DFT results

When Mg2Cd3Zn3O8 (space group Pm, monoclinic) is calculated with DD-r2SCANH, the theoretical widest band gap in the vicinity of the Fermi level is 2.857 eV and the theoretical ε(lowest unoccupied) − ε(highest occupied) is 2.857 eV.

We ran v2-sregTM on a K atom occupying a W lattice site (5-fold site) in La2W2O9 (space group P-1, triclinic) (1 in 4) and found that its theoretical widest band gap in the vicinity of the Fermi level is 1.362 eV and its theoretical ε(lowest unoccupied) − ε(highest occupied) is 0.877 eV.

When Se substituting for Te (5-fold site) in Fr2Te3 (space group Cc) (1 in 18) is calculated with HSE06, the theoretical widest band gap in the vicinity of the Fermi level is 1.020 eV and the theoretical ε(lowest unoccupied) − ε(highest occupied) is 1.020 eV.

We ran r2SCAN+D3(BJ)-ATM on a neutral vacancy on the Mg sublattice (site 1 of 3) in Mg3In2SnO8 (space group Cm, monoclinic) (28-atom cell) (remark: doubtful) and found that its theoretical widest band gap in the vicinity of the Fermi level is 1.021 eV.

When Sn4PtS8Se2 (space group Cm, monoclinic) is calculated with vdW-DF-cx, the theoretical widest band gap in the vicinity of the Fermi level is 1.133 eV and the theoretical ε(lowest unoccupied) − ε(highest occupied) is 1.133 eV.

We ran HSE06 on a Br atom occupying a Te lattice site (next to 3 Au, 1 Sb and 2 Sn) in AuSnSbTe3 (space group P21/m, monoclinic) (1 in 12) and found that its theoretical widest band gap in the vicinity of the Fermi level is 0.580 eV and its theoretical ε(lowest unoccupied) − ε(highest occupied) is 0.000 eV.

When an In atom occupying a W lattice site (6-fold site) in a sheet of WSTe (1 in 12) is calculated with HISS (remark: doubtful), the theoretical widest band gap in the vicinity of the Fermi level is 0.871 eV and the theoretical ε(lowest unoccupied) − ε(highest occupied) is 0.871 eV.

When a Se atom occupying a Zn lattice site (site 3 of 3) in α-zinc phosphide (1 in 24) is calculated with r2SCAN, the theoretical widest band gap in the vicinity of the Fermi level is 0.699 eV and the theoretical ε(lowest unoccupied) − ε(highest occupied) is 0.699 eV. As measured, undoped Zn3P2 (tetragonal, P42/nmc) has a band gap of 1.5 eV (direct).

When La3MoO6 (space group R-3, rhombohedral) is calculated with HSE06 (remark: not the ground state), the theoretical widest band gap in the vicinity of the Fermi level is 2.540 eV, the theoretical ε(lowest unoccupied) − ε(highest occupied) is 2.540 eV and the largest local spin magnetic moment μ_spin is 2.050 μB.

We ran HSE06 on ordered Mg0.5Cd0.5S (space group P3m1, trigonal) and found that its theoretical widest band gap in the vicinity of the Fermi level is 2.917 eV and its theoretical ε(lowest unoccupied) − ε(highest occupied) is 2.917 eV.

We ran HISS on V substituting for Mo (next to 4 S and 2 Te) in a sheet of Mo2S3Te (1 in 12) (remark: doubtful) and found that its theoretical widest band gap in the vicinity of the Fermi level is 0.874 eV and its theoretical ε(lowest unoccupied) − ε(highest occupied) is 0.874 eV.

When Na2UTeO7 (space group Ama2, orthorhombic) is calculated with PBEsol, the theoretical widest band gap in the vicinity of the Fermi level is 2.001 eV and the theoretical ε(lowest unoccupied) − ε(highest occupied) is 2.001 eV.

When orthorhombic BeSiN2 (space group Pna21) is calculated with PBEsol+SOC, the theoretical widest band gap in the vicinity of the Fermi level is 4.983 eV and the theoretical ε(lowest unoccupied) − ε(highest occupied) is 4.983 eV.

We ran LDA on an As atom occupying a Te lattice site (site 2 of 2) in ordered ZnSe0.5Te0.5 (space group Pmm2, orthorhombic) (16.7% As) and found that its theoretical widest band gap in the vicinity of the Fermi level is 0.535 eV and its theoretical ε(lowest unoccupied) − ε(highest occupied) is 0.000 eV. Experimentally, undoped ZnSe0.5Te0.5 (alloy, F-43m) has a band gap of 2.12 eV.

We ran HSE06 on a Ga atom occupying an Al lattice site in monoclinic aluminum niobate (16.7% Ga) and found that its theoretical widest band gap in the vicinity of the Fermi level is 5.214 eV and its theoretical ε(lowest unoccupied) − ε(highest occupied) is 5.214 eV.

We ran HSE06 on sodium zinc arsenate (NaZnAsO4) (space group I-4, tetragonal) and found that its theoretical widest band gap in the vicinity of the Fermi level is 4.907 eV and its theoretical ε(lowest unoccupied) − ε(highest occupied) is 4.907 eV.

When a Sb atom occupying a Si lattice site (site 2 of 3) in SnSi5C6 (space group R3, rhombohedral) (5% Sb) is calculated with PBEsol+D3(BJ), the theoretical widest band gap in the vicinity of the Fermi level is 2.141 eV and the theoretical ε(lowest unoccupied) − ε(highest occupied) is 0.000 eV.

We ran PBEsol on a Te atom occupying an As lattice site (site 4 of 4) in Ga3Al2PAs4 (space group P1, triclinic) (1 in 12) and found that its theoretical widest band gap in the vicinity of the Fermi level is 1.069 eV and its theoretical ε(lowest unoccupied) − ε(highest occupied) is 0.000 eV.

We ran DD-r2SCANH on a neutral Nb vacancy in NbCoTe2 (space group P3m1) (36-atom cell) and found that its theoretical widest band gap in the vicinity of the Fermi level is 0.447 eV, its net magnetic moment of the simulation cell (spin only) is 1 μB and its largest local spin magnetic moment μ_spin is 1.309 μB.

We ran DD-PBE0 on ordered PbS0.75Se0.25 (space group P-1, triclinic) and found that its theoretical widest band gap in the vicinity of the Fermi level is 0.682 eV and its theoretical ε(lowest unoccupied) − ε(highest occupied) is 0.682 eV.

We ran DD-RSH-CAM on InAsS3 (space group Pnma) and found that its theoretical widest band gap in the vicinity of the Fermi level is 1.810 eV and its theoretical ε(lowest unoccupied) − ε(highest occupied) is 1.810 eV.

We ran r2SCAN+D3(BJ) on P2S7 (space group P-1, triclinic) and found that its theoretical widest band gap in the vicinity of the Fermi level is 2.057 eV and its theoretical ε(lowest unoccupied) − ε(highest occupied) is 2.057 eV.

When Sc3PdAg3O8 (space group C2/m, monoclinic) is calculated with HSE06, the theoretical widest band gap in the vicinity of the Fermi level is 2.212 eV and the theoretical ε(lowest unoccupied) − ε(highest occupied) is 2.212 eV.

When a neutral vacancy on the O sublattice (4-fold site) in sodium bismuth titanate (NaBiTi2O6) (space group P4mm, tetragonal) (30-atom cell) is calculated with HSE06 (remark: doubtful), the theoretical widest band gap in the vicinity of the Fermi level is 1.836 eV. In experiments on undoped Bi0.5Na0.5TiO3 (rhombohedral perovskite, R3c), the band gap is 3.3 eV.

When a Co atom occupying a Mn lattice site in SrMnF5 (space group C2/c, monoclinic) (1 in 4) is calculated with CAM-B3LYP (remark: not the ground state; doubtful), the theoretical widest band gap in the vicinity of the Fermi level is 6.029 eV.

We ran HSE06 on a C atom occupying an O lattice site (next to 4 Ca) in pyrochlore calcium pyroniobate (1 in 28) (remark: doubtful) and found that its theoretical widest band gap in the vicinity of the Fermi level is 0.930 eV. In experiments on undoped Ca2Nb2O7 (phase not stated), the band gap is 4.3 eV (powder).

We ran r2SCAN on a Li atom occupying a Hg lattice site in HgGa2Se3Te (space group P1, triclinic) (1 in 5) and found that its theoretical widest band gap in the vicinity of the Fermi level is 1.378 eV and its theoretical ε(lowest unoccupied) − ε(highest occupied) is 0.000 eV.

When RbKAgP (space group P21/m, monoclinic) is calculated with HSE06, the theoretical widest band gap in the vicinity of the Fermi level is 1.825 eV and the theoretical ε(lowest unoccupied) − ε(highest occupied) is 1.825 eV.

When kyanite (Al2SiO5) is calculated with PBEsol, the theoretical widest band gap in the vicinity of the Fermi level is 5.545 eV and the theoretical ε(lowest unoccupied) − ε(highest occupied) is 5.545 eV. As measured, it has a band gap of 9.4 eV (kyanite, 300 K, normal-incidence specular reflectance).

When the neutral Ba self-interstitial in Ba6PtS5 (space group C2/m, monoclinic) (36-atom cell) is calculated with r2SCAN, the theoretical widest band gap in the vicinity of the Fermi level is 2.614 eV and the theoretical ε(lowest unoccupied) − ε(highest occupied) is 0.000 eV.

When RbBrCl2 (space group R-3m, rhombohedral) is calculated with HSE06, the theoretical widest band gap in the vicinity of the Fermi level is 3.623 eV and the theoretical ε(lowest unoccupied) − ε(highest occupied) is 3.623 eV.

When a neutral Re vacancy in KReO4 (space group I41/a) (24-atom cell) is calculated with HSE06 (remark: doubtful), the theoretical widest band gap in the vicinity of the Fermi level is 1.956 eV.